Computed values

Calculations on the (11-20) surface of GaAlN2 (P3m1) (7.8 Å film) with HSE06@PBE yield an electron affinity of 3.02 eV.
Calculations on a sheet of LiInBr2I2 (P2/m) (2 layers) with HSE06@PBE yield an electron affinity of 4.91 eV.
Calculations on a two-dimensional structure of α-tin(II) selenide (No. 62) (3 monolayers) with HSE06@PBE (remark: doubtful: the k-points may have missed a band edge, or a crossing of bands) yield an electron affinity of 3.44 eV. In the lab, SnSe (orthorhombic (GeS-type, Pnma)) shows an electron affinity of 4.03 eV ((100) face, photoemission plus optical absorption).
Calculations on a (11-20)-oriented surface of SiSn (No. 156) (8.5 Å thick hydrogen-passivated film) with r²SCAN yield an electron affinity of 3.32 eV.